Simulation summary

Calculations on Y5Sc3P8 [No. 166] with r²SCAN yield a stiffness matrix element C44 of 75.61 GPa, a Voigt-Reuss-Hill Poisson ratio ν_VRH of 0.217, an aggregate compressional wave velocity V_P of 6.687 km/s, a polycrystalline shear wave velocity of 4.019 km/s and an elastic Debye temperature θ_D of 476.6 K.
Calculations on Ni3Ag3Sn2 [R-3m] with MACE-MPA-0 (machine-learned potential) yield a stiffness matrix element C44 of 13.60 GPa, a Voigt-Reuss-Hill Poisson ratio ν_VRH of 0.410, an aggregate compressional wave velocity V_P of 3.161 km/s, a polycrystalline shear wave velocity of 1.236 km/s and an elastic Debye temperature θ_D of 163.5 K.
With PET-OMAD-S (machine-learned potential), we obtain for SrMgZnGa2 [I-4m2] a stiffness matrix element C44 of 37.27 GPa and a Voigt-Reuss-Hill Poisson ratio ν_VRH of 0.248.
With HSE, we obtain for Zr2Pt2SnSi [No. 160] a stiffness matrix element C44 of 68.53 GPa, a Voigt-Reuss-Hill Poisson ratio ν_VRH of 0.298, an aggregate compressional wave velocity V_P of 5.097 km/s, a polycrystalline shear wave velocity of 2.734 km/s and an elastic Debye temperature θ_D of 334.2 K.
With MACE-MPA-0 (machine-learned potential), we obtain for La2Zr3Zn2 [No. 160] a stiffness matrix element C44 of 17.25 GPa, a Voigt-Reuss-Hill Poisson ratio ν_VRH of 0.326, an aggregate compressional wave velocity V_P of 3.589 km/s, a polycrystalline shear wave velocity of 1.825 km/s and an elastic Debye temperature θ_D of 209.5 K.
Calculations on TiCuSn4 [No. 124] with MACE-MPA-0 (machine-learned potential) yield a stiffness matrix element C44 of 4.61 GPa, a Voigt-Reuss-Hill Poisson ratio ν_VRH of 0.406, an aggregate compressional wave velocity V_P of 3.416 km/s, a polycrystalline shear wave velocity of 1.360 km/s and an elastic Debye temperature θ_D of 165.3 K.
Calculations on ScGe2TaO8 [No. 119] with GGA-PBEsol yield a stiffness matrix element C44 of 88.49 GPa, a max. Γ phonon freq. (computed cell) of 909.9 1/cm, a Voigt-Reuss-Hill Poisson ratio ν_VRH of 0.316, an aggregate compressional wave velocity V_P of 7.324 km/s, a polycrystalline shear wave velocity of 3.796 km/s and an elastic Debye temperature θ_D of 565.7 K.
With EAM (force field), we obtain for PtPdNi2 [No. 160] a stiffness matrix element C44 of 44.05 GPa, a Voigt-Reuss-Hill Poisson ratio ν_VRH of 0.365, an aggregate compressional wave velocity V_P of 4.246 km/s, a polycrystalline shear wave velocity of 1.960 km/s and an elastic Debye temperature θ_D of 280.6 K.
Calculations on Ti2FePtSb2 [No. 122] with MACE-MPA-0 (machine-learned potential) yield a stiffness matrix element C44 of 43.84 GPa, a Voigt-Reuss-Hill Poisson ratio ν_VRH of 0.360, an aggregate compressional wave velocity V_P of 5.001 km/s, a polycrystalline shear wave velocity of 2.338 km/s and an elastic Debye temperature θ_D of 298.4 K.
With vdW-DF-cx, we obtain for aluminium nitride [No. 136] a stiffness matrix element C44 of 97.09 GPa, a Voigt-Reuss-Hill Poisson ratio ν_VRH of 0.285, a Vickers hardness (empirical model) of 13.55 GPa, an aggregate compressional wave velocity V_P of 9.840 km/s, a polycrystalline shear wave velocity of 5.397 km/s and an elastic Debye temperature θ_D of 804.4 K. In the lab, AlN (P63mc) shows a Poisson's ratio of 0.237 (ceramic), a longitudinal speed of sound of 11350 m/s and a transverse speed of sound of 6.396 km/s (single crystal, average of measured single-crystal elastic constants). In the lab, AlN (wurtzite, P63mc) shows a Knoop hardness of 1200 kgf/mm² (300 K) and a Debye temperature of 1150 K.
With EAM (force field), we obtain for Ta5W4Pt [No. 123] a stiffness matrix element C44 of 109.9 GPa, a Voigt-Reuss-Hill Poisson ratio ν_VRH of 0.325, an aggregate compressional wave velocity V_P of 4.390 km/s, a polycrystalline shear wave velocity of 2.234 km/s and an elastic Debye temperature θ_D of 290.5 K.
With PET-MAD-S 1.6 (machine-learned potential), we obtain for Zr2TiNbN4 [P-6m2] a stiffness matrix element C44 of 152.2 GPa, a Voigt-Reuss-Hill Poisson ratio ν_VRH of 0.203, an aggregate compressional wave velocity V_P of 8.192 km/s, a polycrystalline shear wave velocity of 5.003 km/s and an elastic Debye temperature θ_D of 738.1 K.